Calculated properties

According to HSE06@PBE, SrAlSiH (P3m1) has a calculated smallest direct gap of 1.757 eV. According to DFT (PBEsol), rock-salt CsBr (Fm-3m) has a volume of 46.7 Å³ per atom. According to DFT-LDA, bcc V has a volume of 12.5 Å³ per atom. In experiments on V (Im-3m), the volume is 13.85 Å³/atom (300 K, diffraction). At the DFT (PBEsol) level, NiS (P42/mmc) shows a lowest optical phonon at the zone centre (negative if imaginary) of 147.7 cm⁻¹. At the EAM (force field) level, B2 CoAl (at 3 GPa) shows a volume of 10.7 Å³ per atom. At the DFT (PBEsol) level, TiNbN2 (P-6m2) (with the lattice vectors of TiMoN2) shows a mean distance to the nearest neighbour of 2.132 Å and a mean distance from the Nb site to its 6 nearest neighbours of 2.166 Å. At the DFT (PBEsol) level, rocksalt MgS (-1.5% [110] uniaxial strain) shows a bulk modulus of 81 GPa. Experimentally, MgS (Fm-3m) has a bulk modulus of 78.9 GPa (powder, high-pressure equation of state). At the PET-OMAD-S (machine-learned potential) level, rutile GeO2 shows an elastic constant C44 of 145.6 GPa, a Poisson's ratio (Hill average) of 0.263, a longitudinal speed of sound in a polycrystal of 8.050 km/s, a transverse speed of sound in a polycrystal of 4.563 km/s and an elastic Debye temperature of 715.2 K. In experiments on it, the C44 is 161.5 GPa (single crystal, ultrasonics), the Poisson's ratio is 0.26 (tetragonal), the longitudinal speed of sound is 8.56 km/s (rutile, 298 K), the transverse speed of sound is 4.902 km/s (rutile, 293 K, Hill average of single-crystal elastic constants, ultrasonic pulse) and the Debye temperature is 870 K (tetragonal). According to PBE0, GaInN2 (I-42d) (with the lattice vectors of ScInN2) has a calculated smallest direct gap of 1.591 eV. When In0.5Ga0.5N (alloy, wurtzite, P63mc) is measured, the band gap is 1.75 eV (film, 295 K, optical absorption). At the GLLB-SC level, rock-salt SrS (Fm-3m) (+3% shear strain between [001] and [110]) shows a calculated smallest direct gap of 5.175 eV. Measurements on unstrained SrS (NaCl type, Fm-3m) find a smallest direct gap of 4.83 eV (single crystal, 2 K, direct gap at X point). At the r2SCAN meta-GGA level, PtGeO2 (R-3m) shows a density of states within about 0.2 eV of the Fermi level of 0.455 states/eV per atom and a mean Fermi velocity of 3.976 10⁵ m/s. According to DFT (PBEsol), beta1-NiZn (P4/mmm) has a volume of 11.5 Å³ per atom. In experiments on it, the volume is 12.19 Å³/atom (diffraction). According to DFT (PBEsol), Cs2Sb2Al2O7 (P-3m1) (remark: doubtful) has a hole mass (harmonic mean over directions) of 5.681 m_e. According to DFT (PBEsol), rhombohedral Sb (R-3m) (at 1 GPa) has a change in volume of -2.106 %. According to MACE-MPA-0 (machine-learned potential), cubic TiH2 has a volume of 7.1 Å³ per atom. In experiments on it, the volume is 7.42 Å³/atom (diffraction). According to DFT (PBEsol), Hf3TiN4 (Pm-3m) has an energy of formation of -1.87 eV per atom.